Computed values

[PBE] rhombohedral Ge2SSe (space group R-3m), at 2 gigapascals: unit cell dimension a = 3.878 Å, c-axis length = 18.97 Å, theoretical density = 5.167 g/cm3, mean NN distance = 2.722 Å, shortest Se–neighbor distance in the first coordination shell = 2.781 Å, first-shell Se bond distance (max.) = 2.781 Å
[PBE] YScGa2N4 (space group P2/m): volume = 11.5 Å³ per atom
[PBEsol] tetragonal sodium octafluoroprotactinate(V) (Na3PaF8) (space group I4/mmm), under uniaxial strain of +2.4% in the [001] direction: volume = 13.7 Å³ per atom; vs observed: unstrained Na3PaF8 (I4/mmm): volume 13.79 Å³/atom (diffraction)
[PBEsol] trigonal EuGeN2 (space group P3m1), +2% biaxial strain parallel to (0001): DOS within ~0.2 eV of EF = 0.964 states/eV per atom, average Fermi velocity = 0.941 10⁵ m/s, spin polarization near EF = 85.63 %, highest spin moment of any atom = 6.351 μB, strain energy per atom = 3.167 meV/atom, average in-plane stress (tensile positive) = 1.567 GPa